Calculated properties

Task: estimate the G0W0 from r2SCAN result for K2CuNbS4 [Fddd] (on the r2SCAN+rVV10 structure).
Answer: calculated minimum direct band gap 3.47 eV

Q: What does PBE+D3 give for C15 ZrFe2 [Fd-3m]?
A: The local spin moment on Zr is 0.36 μ_B and the local spin moment on Fe is 1.81 μ_B.
When it is measured, the ordered moment is 0.32 μB (for Zr, opposite to the moments of iron, at 4.2 K, by polarised neutron diffraction, on a single crystal) and the ordered moment is 2.11 μB (for Fe, leaving out a diffuse negative magnetisation, at 4.2 K, by polarised neutron diffraction, on a single crystal).

Task: estimate the PBE0 result for Fe2B2O5 [P-1].
Answer: volume per atom 10 Å^3/atom

Q: What does r2SCAN0 give for Ba3Ta2Se9 [P21/c]?
A: The formation energy is -1.6 eV/atom.

Q: What does RPBE give for Ba2InSbSe5 [Cmc21]?
A: The formation energy is -1.1 eV/atom.

Q: What does SCAN give for B2 PdIn?
A: The formation energy is -0.5 eV/atom.
Experimentally, it has a formation enthalpy of -122.8 kJ/mol (powder, 320 K, liquid-tin solution calorimetry).

Q: What does r²SCAN give for K3Mo10O30 [C2/m]?
A: The net spin moment is 0.0 μB/atom.

Task: estimate the PBEsol, at 300 K with vibrations, on the crystal relaxed again in that result for fluorite-type SrF2.
Answer: volume per atom 16 Å^3/atom
Experimentally, SrF2 (Fm-3m) has a volume of 15.54 Å³/atom (diffraction).

Q: What does SCAN give for red bronze KMo3O9 [C2/m]?
A: The unit-cell parameter a is 14.402 Å, the cell length b is 7.654 Å, the c-axis lattice parameter is 6.384 Å and the lattice angle β is 92.62 deg.

Q: What does r2SCAN+rVV10 give for T′-Nd2CuO4 [I4/mmm]?
A: The unit-cell parameter a is 3.938 Å and the c-axis lattice parameter is 12.207 Å.
As measured, it has a = 3.94, c = 12.15 Å (tetragonal).

Task: estimate the BLYP result for RbAuCl4 [C2/c].
Answer: formation energy -1.0 eV/atom
In the lab, RbAuCl4 (C2/c) shows a formation enthalpy of -614 kJ/mol, or -1.06 eV/atom (isoperibol solution calorimetry).

Q: What does rVV10 give for rock salt NaBr [Fm-3m]?
A: The isotropic shear modulus is 13.0 GPa, the polycrystalline Young's modulus E is 33.1 GPa, the Poisson coefficient ν in the isotropic approximation is 0.268, the second-order elastic constant C11 is 50.1 GPa, the second-order elastic constant C12 is 10.6 GPa and the second-order elastic constant C13 is 10.6 GPa.
Measurements on it find a shear modulus of 11.6 GPa, a Young's modulus of 29 GPa, a Poisson's ratio of 0.264 (rock salt, 295 K, Hill average of single-crystal elastic constants, ultrasonic pulse), a C11 of 40.2 GPa (single crystal, 298 K) and a C12 of 10.01 GPa (cubic, single crystal, 300 K).

Task: estimate the B3LYP result for BaNiF4 [Cmc21].
Answer: calculated band gap 5.9 eV

Q: What does PBE0 give for Cs2Hg3S4 [Ibam] (on the r2SCAN+rVV10 structure)?
A: The calculated band gap is 3.6 eV.
Measurements on it find a band gap of 2.81 eV (direct).

Task: estimate the PBE result for Rh2Si [Pnma].
Answer: cell length b 3.956 Å and c-axis lattice parameter 7.430 Å
In experiments on Rh2Si (Pnma), a = 5.41, b = 3.93, c = 7.38 Å (X-ray diffraction, on the paper's own axes).

Task: estimate the AM05 result for pyrite-type RuS2 [Pa-3].
Answer: calculated minimum direct band gap 0.76 eV
As measured, it has a smallest direct gap of 1.85 eV.

Task: estimate the LDA result for TaCl5 [C2/m].
Answer: unit-cell parameter a 17.790 Å, cell length b 17.301 Å, c-axis lattice parameter 5.606 Å and lattice angle β 90.44 deg

Q: What does vdW-DF3-opt2 give for Th2S3 [Pnma]?
A: The unit-cell parameter a is 10.846 Å, the cell length b is 3.918 Å and the c-axis lattice parameter is 10.794 Å.
Experiment gives Th2S3 (Pnma) a = 10.99, b = 3.96, c = 10.85 Å (diffraction, on the paper's own axes).

Task: estimate the r²SCAN result for chalcopyrite ZnSiAs2 [I-42d].
Answer: electronic contribution to the dielectric constant 10.9
Measurements on it find an electronic permittivity of 10.475 (along c).

Task: estimate the LDA result for rock salt RbH.
Answer: volume per atom 24 Å^3/atom
In the lab, it shows a volume of 27.50 Å³/atom (diffraction).

Task: estimate the LDA result for C15 GdFe2.
Answer: net spin moment 1.4 μB/atom
In the lab, it shows a saturation moment per atom of 1.2 μB (C15 Laves (MgCu2 type)).

Task: estimate the r2SCAN0 result for Nb2CAs MAX phase.
Answer: isotropic shear modulus 154 GPa, polycrystalline Young's modulus E 380 GPa, Poisson coefficient ν in the isotropic approximation 0.232, second-order elastic constant C11 400 GPa, second-order elastic constant C12 121 GPa and second-order elastic constant C13 165 GPa

Q: What does HSEsol give for Cu3Mg(OH)6Cl2 [P-3m1]?
A: The calculated band gap is 3.6 eV.

Q: What does LDA give for corundum-type V2O3 [R-3c]?
A: The formation energy is -2.6 eV/atom.
Experiment gives it a formation enthalpy of -1239 kJ/mol (298 K).